Computed values

crystal & symmetry & case & functional & remark & result & lab value \\
\hline
trigonal C8 Mo2 Ti3 Zr3 & P3m1, No. 156 & - & r2SCAN meta-GGA & - & mean density of states in a window of roughly ±0.4 eV centred on EF 0.517 states/eV per atom & - \\
monoclinic Sb2 Se1 Y3 & C2/m, No. 12 & - & optB88-vdW & - & mean density of states in a window of roughly ±0.4 eV centred on EF 0.333 states/eV per atom & - \\
Ni3PtN & Pm-3m & - & HISS & - & mean density of states in a window of roughly ±0.4 eV centred on EF 0.322 states/eV per atom & - \\
trigonal B2 Ga1 N2 P1 & P3m1, No. 156 & using the AlB2N2P cell parameters & vdW-DF3-opt2 & doubtful & mean density of states in a window of roughly ±0.4 eV centred on EF 0.114 states/eV per atom & - \\
orthorhombic Ba1 Ge1 P1 Rh2 & Fmm2, No. 42 & - & SOGGA & - & mean density of states in a window of roughly ±0.4 eV centred on EF 0.446 states/eV per atom & - \\
TaNb3Pt & Cm & - & DFT (PBEsol) & - & mean density of states in a window of roughly ±0.4 eV centred on EF 0.855 states/eV per atom; polycrystalline shear modulus in the Voigt-Reuss-Hill approximation 76.62 GPa; Young's modulus (Voigt–Reuss–Hill average) 205.2 GPa; maximum zone-centre phonon frequency ω_max of the modelled cell 234.0 cm^-1; mixing enthalpy with respect to C2/m Nb4Pt and C2/m Ta4Pt -4.689 meV atom⁻¹; VRH Poisson's ratio 0.339 & - \\
trigonal S5 Te3 Ti1 W3 & P3m1, No. 156 & - & GAM & - & mean density of states in a window of roughly ±0.4 eV centred on EF 0.315 states/eV per atom & - \\
tetragonal Ge2 Hf1 Ta1 V2 & P4mm, No. 99 & - & r2SCAN meta-GGA & - & mean density of states in a window of roughly ±0.4 eV centred on EF 0.437 states/eV per atom & - \\
monoclinic Au1 Pd1 Zn10 & C2/m, No. 12 & - & DFT (PBEsol) & - & mean density of states in a window of roughly ±0.4 eV centred on EF 0.225 states/eV per atom & - \\
monoclinic As2 Cd3 Hg1 P2 Sb4 & Cm, No. 8 & - & LDA (VWN) & - & mean density of states in a window of roughly ±0.4 eV centred on EF 0.388 states/eV per atom & - \\
monoclinic Hf1 Pt2 S10 Ta2 & C2/m, No. 12 & - & r2SCAN meta-GGA & - & mean density of states in a window of roughly ±0.4 eV centred on EF 0.291 states/eV per atom & - \\
monoclinic Ag4 Ca1 Sr5 Zn2 & C2/m, No. 12 & - & r²SCAN+D3(BJ) & - & mean density of states in a window of roughly ±0.4 eV centred on EF 0.717 states/eV per atom; mixing enthalpy with respect to Cmmm Ca3Ag2Zn and Cmmm Sr3Ag2Zn 8.742 meV atom⁻¹ & - \\
NiPt & C2/m & - & r2SCAN meta-GGA & - & mean density of states in a window of roughly ±0.4 eV centred on EF 0.690 states/eV per atom; spin polarization near EF -49.75 %; maximum atom-resolved spin moment 0.996 μ_B & Ni0.5Pt0.5 (alloy, Fm-3m): ordered moment = 0.28 μB (for Ni, magnetic diffuse neutron scattering) \\
tetragonal Fe1 Mn1 & P4/mmm, No. 123 & - & TM & - & mean density of states in a window of roughly ±0.4 eV centred on EF 1.536 states/eV per atom & - \\
cubic Au4 In7 Pd1 & P-43m, No. 215 & - & HSE06 hybrid DFT & - & mean density of states in a window of roughly ±0.4 eV centred on EF 0.355 states/eV per atom; maximum zone-centre phonon frequency ω_max of the modelled cell 155.6 cm^-1 & - \\
MnIr3 & P2/m & - & PBEsol+SOC & - & mean density of states in a window of roughly ±0.4 eV centred on EF 1.060 states/eV per atom; maximum atom-resolved spin moment 2.893 μ_B; largest orbital moment magnitude on any atom 0.111 μ_B & - \\
Nb3MoW & Cmcm & - & DFT (PBEsol) & - & mean density of states in a window of roughly ±0.4 eV centred on EF 0.845 states/eV per atom; polycrystalline shear modulus in the Voigt-Reuss-Hill approximation 73.77 GPa; Young's modulus (Voigt–Reuss–Hill average) 199.7 GPa; maximum zone-centre phonon frequency ω_max of the modelled cell 244.4 cm^-1; mixing enthalpy with respect to I4/mmm Nb3Mo2 and I4/mmm Nb3W2 1.038 meV atom⁻¹; VRH Poisson's ratio 0.353 & - \\
trigonal C6 Nb2 Si3 Ta1 & P3m1, No. 156 & - & MN12-SX & - & mean density of states in a window of roughly ±0.4 eV centred on EF 0.229 states/eV per atom & - \\
tetragonal Cr1 Ir1 & P4/mmm, No. 123 & - & MS-PBEl & - & mean density of states in a window of roughly ±0.4 eV centred on EF 0.931 states/eV per atom & - \\
orthorhombic B4 Mn1 W1 & Immm, No. 71 & - & HISS & - & mean density of states in a window of roughly ±0.4 eV centred on EF 0.191 states/eV per atom; spin polarization near EF 31.37 %; maximum atom-resolved spin moment 4.160 μ_B & - \\
delta′-niobium(III) nitride & - & - & AM05 & - & mean density of states in a window of roughly ±0.4 eV centred on EF 0.220 states/eV per atom & - \\
L12 Ni3Co & - & - & LDA (VWN) & - & mean density of states in a window of roughly ±0.4 eV centred on EF 1.437 states/eV per atom; spin polarization near EF -70.39 %; maximum atom-resolved spin moment 1.684 μ_B & Ni3Co (alloy, Fm-3m): ordered moment = 1.9 μB (for Co, neutron diffuse scattering) \\
Sc4Mn5RuSn2 & C2/m & - & HSE06 hybrid DFT & - & mean density of states in a window of roughly ±0.4 eV centred on EF 0.474 states/eV per atom; spin polarization near EF -27.53 %; maximum atom-resolved spin moment 4.245 μ_B; mixing enthalpy with respect to P-3m1 Sc2Ru3Sn and P-3m1 Sc2Mn3Sn 6.097 meV atom⁻¹ & - \\
tetragonal Si4 Ta3 Te4 Zr1 & I4mm, No. 107 & - & GAM & - & mean density of states in a window of roughly ±0.4 eV centred on EF 0.391 states/eV per atom & - \\